Calculated properties

| Compound | Space group | Theory | Result | lab value |
|---|---|---|---|---|
| Y₂ZrO₅ | C2/c | HSE06 | theoretical Eg^dir 4.87 eV | - |
| iridium(IV) selenide | Pnma | HSE06 | theoretical Eg^dir 1.01 eV | - |
| AuO | C2/m | HSE06 | theoretical Eg^dir 1.41 eV | - |
| lithium calcium orthosilicate | Pmn2₁ | HSE06 | theoretical Eg^dir 7.16 eV | - |
| CaMg₆Hf(BO₃)₆ | R-3 | HSE06 | theoretical Eg^dir 5.95 eV | - |
| olivine-type Cd2GeO4 | Pnma | HSE06 | theoretical Eg^dir 2.82 eV | - |
| Sr₃ZrO₅ | I4/mcm | HSE06 | theoretical Eg^dir 4.16 eV | - |
| Cu2HgSnTe3Se | Cm | HSE06 | theoretical Eg^dir 0.35 eV; theoretical Eg (with SOC) 0.14 eV | - |
| In2TiO5 | Pnma | HSE06 | theoretical Eg^dir 3.77 eV; theoretical Eg (with SOC) 3.74 eV; crystal density 6.28 g/cm³; E_hull (compound itself excluded from the hull) 9 meV/atom | density 6.25 g/cm³ (measured density) |
| Pb₅Hf₃Ti₂O₁₅ | Cm | HSE06 | theoretical Eg^dir 3.87 eV; theoretical Eg (with SOC) 3.62 eV | - |
| Cu2HgGeTe2S2 | C2 | HSE06 | theoretical Eg^dir 0.64 eV; theoretical Eg (with SOC) 0.56 eV | - |
| Ag₂GeS₃ | Cmc2₁ | HSE06 | theoretical Eg^dir 1.82 eV; theoretical Eg (with SOC) 1.62 eV | smallest direct gap 2.13 eV (powder, UV-vis diffuse reflectance), band gap 1.98 eV (optical absorption edge) |
| smithsonite (ZnCO3) | R-3c | HSE06 | theoretical Eg^dir 6.82 eV; crystal density 4.40 g/cm³; E_hull (compound itself excluded from the hull) 21 meV/atom | density 4.4 g/cm³ (smithsonite) |
| Ta₂VO₆ | P4₂/mnm | r²SCAN+U | theoretical Eg^dir 0.87 eV | - |
| LaAg(CO3)2 | C2/c | HSE06 | theoretical Eg^dir 5.01 eV; theoretical Eg (with SOC) 4.96 eV | - |
| Mg₄ZrN₄ | P-1 | r²SCANh | theoretical Eg^dir 2.66 eV; crystal density 3.55 g/cm³; E_hull (compound itself excluded from the hull) 120 meV/atom | - |